Task: estimate the r2SCAN result for a neutral B self-interstitial in WB4 (tungsten tetraboride) (space group P63/mmc) (40-site supercell, μ_W at the W-rich limit).
Answer: E_form 4.18 eV

Q: What does r2SCAN give for the (110) Hf4NbC2N3 surface (space group I4mm) (film 9.0 angstroms in thickness)?
A: The D(E) averaged from about 0.2 eV below to about 0.2 eV above E_F is 0.265 states/eV per atom.

Task: estimate the BEEF-vdW result for the (110) surface of Mg4ZnIn5 (space group P4/mmm) (6.7 Å film) (remark: doubtful: it includes the strain energy of another functional's geometry).
Answer: surface energy σ 0.55 J/m^2

Task: estimate the revTPSS result for Cd4SSe2Te (space group Amm2).
Answer: calculated largest gap near E_F 0.379 eV and calculated energy gap between occupied and unoccupied states 0.379 eV

In the lab, bulk YTaO4 (C2/c) shows a band gap of 5.0 eV (transmittance).
Q: What does r2SCAN give for the (110) surface of M-YTaO4 (space group C2/c) (14.2 Å film)?
A: The calculated E_g is 4.48 eV.

Q: What does rVV10 give for Ca4MgAg5 (space group P4/mmm)?
A: The D(E) averaged from about 0.4 eV below to about 0.4 eV above E_F is 0.564 states/eV per atom.

Q: What does r2SCAN+rVV10 give for Ti3Ru2 (space group P4/mmm)?
A: The D(E) averaged from about 0.2 eV below to about 0.2 eV above E_F is 0.565 states/eV per atom.

Task: estimate the r2SCAN result for Pd at a substitutional site in α-titanium (space group P63/mmc) (1/36 substitution).
Answer: unit-cell edge length a 2.925 Å, c lattice constant 4.643 Å, average of the 12 shortest interatomic distances from the doping site 2.889 Å and relative variation of the volume per atom -0.651 %